Computed values

At the DFT-LDA level, tetragonal Ba₂OPo (space group P4/nmm) shows a computed smallest direct gap of 1.612 eV.
At the HSE12s level, TiNiGe (space group Pnma) (+1% uniaxial strain along [010]) (remark: doubtful: the gap is so narrow that the bands may be crossed or inverted) shows a computed smallest direct gap of 0.361 eV.
At the HSE06 hybrid DFT level, trigonal ScGaAl₂N₄ (space group P3m1) (6 GPa) shows a computed smallest direct gap of 4.432 eV.
At the PBEsol+D3(BJ) level, monoclinic InGaSTe₂ (space group Cc) (biaxially strained by -1.5% in the (001) plane, cell otherwise fixed) shows a computed smallest direct gap of 1.221 eV.
At the HISS level, rhombohedral Sc₂YAl₂N₅ (space group R3m) shows a computed smallest direct gap of 2.784 eV.
At the HSE06 hybrid DFT level, Ag3Mg2BiO6 (space group C2/m) (on the lattice of Na3Mg2BiO6) (remark: doubtful) shows a computed smallest direct gap of 1.414 eV.
According to PBE0, orthorhombic divanadium pentoxide (space group Pmmn) (biaxially strained by +1% in the (001) plane, cell otherwise fixed) has a computed smallest direct gap of 4.487 eV. Experiment gives unstrained V2O5 (Pmmn) a smallest direct gap of 2.3 eV (powder, diffuse reflectance).
According to HSE06 hybrid DFT, CdPb3S3Se (space group R3m) has a computed smallest direct gap of 1.120 eV.
At the r2SCAN+SOC level, rhombohedral GaAl₄P₄As (space group R3m) shows a computed smallest direct gap of 2.188 eV.
At the HSE06 hybrid DFT level, trigonal PbCd₂SSe₂ (space group P3m1) shows a computed smallest direct gap of 1.597 eV.
At the DD-r2SCANH level, monoclinic PdSnSeS₂ (space group C2/m) shows a computed smallest direct gap of 2.339 eV.
At the SOGGA11-X level, B5N4P (space group I-4) shows a computed smallest direct gap of 6.912 eV.
At the vdW-DF3-opt2 level, tetragonal Ba₂ScO₃F (space group P4/nmm) shows a computed smallest direct gap of 3.665 eV.
At the HSE06 hybrid DFT level, rhombohedral Zn₃Al₂O₆ (space group R3m) shows a computed smallest direct gap of 3.494 eV.
At the HISS level, orthorhombic CaZr₂TeO₈ (space group Cmmm) shows a computed smallest direct gap of 5.571 eV.
At the DFT-LDA level, cubic Li₆PO₅I (space group F4̄3m) (constrained to the Li₆PO₅Br lattice) shows a computed smallest direct gap of 5.586 eV.
At the HSE06 hybrid DFT level, monoclinic CsRb₂InBr₃Cl (space group Pm) ((001)-plane biaxial strain: -0.8%) shows a computed smallest direct gap of 4.215 eV.
At the DFT-LDA level, trigonal Ba₃P₂O₂S₆ (space group P3̄m1) shows a computed smallest direct gap of 1.554 eV.
According to DD-r2SCANH, CsC (space group Immm) has a computed smallest direct gap of 5.701 eV.
At the HSEsol level, monoclinic In₂GaAlSb₄ (space group Pm) shows a computed smallest direct gap of 0.359 eV.
According to evGW0@r2SCAN, rhombohedral ScGa₂Al₂N₅ (space group R3m) (biaxially strained by +1% in the (0001) plane, cell otherwise fixed) has a computed smallest direct gap of 3.860 eV.
At the SCAN0 level, cubic NaBaAs (space group F4̄3m) (constrained to the NaBaSb lattice) shows a computed smallest direct gap of 2.351 eV.
At the HSE06+D3(BJ) level, rhombohedral ZnSiN₂ (zinc silicon nitride) (space group R3m) shows a computed smallest direct gap of 2.094 eV.
At the DFT (PBEsol) level, orthorhombic ScInN₂ (space group Pmmn) (6 GPa) shows a computed smallest direct gap of 1.954 eV.